First-principles data

With DFT (LDA), we obtain for Sr3Pb3N2Bi2 (space group P-3m1) (superlattice period 2 + 2) a formation enthalpy of -0.59 eV/atom.
With DFT (LDA), we obtain for Pt4CuAuIn2 (space group P4/nmm) (superlattice period 2 + 2) (remark: doubtful: it includes the strain energy of another functional's geometry) a formation enthalpy of -0.29 eV/atom.
With DFT (PBEsol), we obtain for NbVC2 (space group Pmmn) (superlattice period 4 + 4) a formation enthalpy of -0.53 eV/atom.
With rSCAN, we obtain for Cd4Ag (space group I4/m) (remark: doubtful: it includes the strain energy of another functional's geometry) a formation enthalpy of 0.00 eV/atom.
With DFT (r2SCAN), we obtain for BaPdAgBiSb (space group P4/nmm) (superlattice period 1 + 1) a formation enthalpy of -0.69 eV/atom.
Calculations on CaC2-type yttrium dicarbide with RPA@r2SCAN (remark: doubtful: it includes the strain energy of another functional's geometry) yield a formation enthalpy of -0.37 eV/atom. When it is measured, the formation enthalpy is -91 kJ/mol, or -0.3144 eV/atom (Knudsen effusion mass spectrometry at 2270-2550 K).
Calculations on Zr2CuRh (space group Cmmm) (superlattice period 1 + 1) with DFT (PBEsol) yield a formation enthalpy of -0.45 eV/atom.
With rev-vdW-DF2, we obtain for PbTlSeBr (space group R3m) a formation enthalpy of -0.75 eV/atom.
With DFT (PBEsol), we obtain for Nb3In (space group Pm-3n) a formation enthalpy of -0.02 eV/atom.
With DFT (r2SCAN), we obtain for ScAlTe2 (space group P-3m1) (superlattice period 4 + 4) a formation enthalpy of -0.77 eV/atom.
Calculations on SmScAs2 (space group R-3m) with PET-OMat-S (machine-learned potential) yield a formation enthalpy of -1.42 eV/atom.
With PET-OMat-S (machine-learned potential), we obtain for PbGe5 (space group P2_1/m) a formation enthalpy of 0.12 eV/atom.
With DFT (LDA), we obtain for Ti2Zn3Rh3 (space group R-3m) (superlattice period 1 + 1) (remark: doubtful: it includes the strain energy of another functional's geometry) a formation enthalpy of -0.42 eV/atom.
Calculations on IrCo4Ni (space group C2) with PET-OMat-S (machine-learned potential) yield a formation enthalpy of 0.02 eV/atom.
Calculations on lautite (CuAsS) (space group Pnma) with SG4 yield a formation enthalpy of -0.14 eV/atom. Experimentally, it has a formation enthalpy of -64.3 kJ/mol (at 298 K, by electromotive force measurements).
With PET-MAD-S 1.6+D3(BJ) (machine-learned potential), we obtain for Ca2CdZnS4 (space group Pmm2) a formation enthalpy of -1.53 eV/atom.
With DFT (r2SCAN), we obtain for In4AlBP2Bi4 (space group C222) (superlattice period 2 + 2) a formation enthalpy of 0.07 eV/atom.
With DFT (PBEsol), we obtain for BaNiPdGa (space group P2/m) (1 + 1 superlattice) a formation enthalpy of -0.46 eV/atom.
With vdW-DF3-opt2, we obtain for TaRuGe (space group Pnma) (remark: doubtful: it includes the strain energy of another functional's geometry) a formation enthalpy of -0.35 eV/atom.
With PET-OMat-S (machine-learned potential), we obtain for Mg2CoRhGa3 (space group Cm) (superlattice period 1 + 1) a formation enthalpy of -0.37 eV/atom.
Calculations on YLuH2ClI3 (space group P3m1) (1 + 1 superlattice) with MACE-MPA-0+D3(BJ) (machine-learned potential) yield a formation enthalpy of -1.63 eV/atom.
Calculations on CoZnSn (space group Amm2) with SCAN (remark: doubtful: it includes the strain energy of another functional's geometry) yield a formation enthalpy of 0.01 eV/atom.
Calculations on LiTlBr2Cl2 (space group Cm) (superlattice period 1 + 1) with PET-OMat-S+D3(BJ) (machine-learned potential) yield a formation enthalpy of -1.23 eV/atom.
Calculations on SrSb2 (space group P2_1/m) with hybrid DFT (HSE06) (remark: doubtful: it includes the strain energy of another functional's geometry) yield a formation enthalpy of -0.75 eV/atom.
Calculations on tetragonal barium peroxide (space group I4/mmm) with OFR2 yield a formation enthalpy of -2.07 eV/atom. In the lab, it shows a formation enthalpy of -630.1 kJ/mol (298 K).
Calculations on Pd2AlCu (space group P4/mmm) (superlattice period 1 + 1) with RPA@r2SCAN yield a formation enthalpy of -0.65 eV/atom.
With WC, we obtain for La2TaNbO8 (space group Cm) (superlattice period 1 + 1) (remark: doubtful: it includes the strain energy of another functional's geometry) a formation enthalpy of -3.33 eV/atom.
Calculations on Zr4RhCu (space group Cmmm) with mBEEF (remark: doubtful: it includes the strain energy of another functional's geometry) yield a formation enthalpy of -0.41 eV/atom.
Calculations on TiCoB3 (space group Cmcm) with DFT (r2SCAN) yield a formation enthalpy of -0.76 eV/atom.
Calculations on TiNi2SiGe (space group I4mm) (superlattice period 1 + 1) with DFT (LDA) (remark: doubtful: it includes the strain energy of another functional's geometry) yield a formation enthalpy of -0.57 eV/atom.
With DFT (r2SCAN), we obtain for CoNiSi2 (space group P2_1) a formation enthalpy of -0.46 eV/atom.
With PET-OMat-S (machine-learned potential), we obtain for Mg4ZnHgAs4 (space group P3m1) (superlattice period 1 + 1) a formation enthalpy of -0.38 eV/atom.